First-principles data

PBE0 predicts that rock-salt lithium chloride in Fm-3m ((110) in-plane biaxial strain of +2%, no out-of-plane cell relaxation) has a calculated band gap of 8.4 eV. When unstrained LiCl (Fm-3m) is measured, the band gap is 9.4 eV. DFT-PBE gives aragonite-type lead carbonate (biaxially strained by +1% in the (001) plane) a longest Pb–neighbour distance in the first coordination sphere of 2.832 angstrom and an out-of-plane strain normal to (001) of -1.065 %. PET-MAD-S 1.6 (machine-learned potential) predicts that cubic ordered InSb0.75As0.25 in P-43m has a B0 of 46 GPa. r2SCAN+D3(BJ) predicts that orthorhombic Ta3W2 in Fmmm (uniaxial ε_[100] = -3%, ε⊥ = 0) has a density of electronic states g(E) within roughly 0.2 eV on either side of the Fermi level of 0.790 states/eV per atom. PBE+U gives Zn6SnO8 in Fm-3m (remark: without LO-TO splitting) a maximum zone-center phonon frequency (no LO-TO splitting) of 557 cm-1. SevenNet-l3i5 (machine-learned potential) predicts that cubic CsO4Cl (remark: without LO-TO splitting) has a maximum zone-center phonon frequency (no LO-TO splitting) of 1002 cm-1. PBE+D3(BJ) gives IrPtS2Te2 in Cm a formation energy per atom of -0.4 eV atom⁻¹. PET-OMAD-S (machine-learned potential) gives trigonal TaWSSe3 in P3m1 (remark: doubtful: it includes the strain energy of another functional's geometry) a formation energy per atom of -0.8 eV atom⁻¹. DFT-PBEsol gives tetragonal NiLa2SiS6 in P4/mmm a unit-cell edge length a of 4.531 angstrom, a c-axis lattice parameter of 9.031 angstrom, a mass per unit volume of 4.988 g/cm³ and a mean distance to the closest neighbouring atom of 2.430 angstrom. DFT-PBEsol predicts that trigonal tin dioxide (SnO2) in P3221 (remark: doubtful) has a harmonic average of the effective mass of holes over crystal directions of 3.904 m_e. TPSS predicts that Sr2GeTe3 in P-3m1 has a calculated band gap of 1.0 eV. DFT-PBEsol predicts that Sr5OSe4 in I4/mmm has an electron band mass of 0.44 m_e.